| formula | symmetry | system | theory | average volume per atom [Å³ per atom] | observed |
|---|---|---|---|---|---|
| Co3ZnC | Pm-3m | - | SevenNet-l3i5 (machine-learned potential) | 10 | - |
| CdCoSe₂ | Cm, No. 8 | - | DFT-PBEsol | 23 | - |
| aluminum trifluoride | Pm3̄m, No. 221 | +3% uniaxial strain parallel to [001] | PET-OMat-S (machine-learned potential) | 12 | unstrained AlF3 (R-3c): volume 10.92 Å³/atom (diffraction) |
| ordered Nb₀.₅Ta₀.₅N | P6̄m2, No. 187 | -0.5% (0001) biaxial strain | PET-OMAD-S (machine-learned potential) | 10 | - |